{"compound": "La4PdO7", "space_group": "C2/m, No. 12", "measured": "volume 15.51 Å³/atom (diffraction)", "method": "SevenNet-0 (machine-learned potential)", "average volume per atom [Å3/atom]": 15.7}
{"compound": "Hg2Pb2SnSe5", "space_group": "I4/mmm", "system": "at 4 GPa", "method": "PBEsol", "average volume per atom [Å3/atom]": 24.3}
{"compound": "K3SbO4", "space_group": "P-43n, No. 218", "method": "PBEsol", "average volume per atom [Å3/atom]": 20.3}
{"compound": "α-tetrafluoromethane", "space_group": "C2/c, No. 15", "system": "+0.5% (001) biaxial strain", "measured": "unstrained CF4 (C2/c): volume 13.28 Å³/atom (diffraction)", "method": "rVV10", "average volume per atom [Å3/atom]": 12.7}
{"compound": "La2GeI2", "space_group": "R-3m", "system": "at 8 GPa", "measured": "La2GeI2 (R-3m) at ambient pressure: volume 37.51 Å³/atom (diffraction)", "method": "PET-OMat-S+D3(BJ) (machine-learned potential)", "average volume per atom [Å3/atom]": 30.2}
{"compound": "Ti9Al3C2N", "space_group": "P-3m1", "system": "-1.2% biaxial strain in the (10-10) plane", "method": "MACE-MPA-0 (machine-learned potential)", "average volume per atom [Å3/atom]": 14.0}
{"compound": "SnGeSi7C3", "space_group": "Cm, No. 8", "method": "PBEsol", "average volume per atom [Å3/atom]": 15.4}
{"compound": "MgZn5S4Se2", "space_group": "P3m1, No. 156", "method": "PBEsol", "average volume per atom [Å3/atom]": 20.8}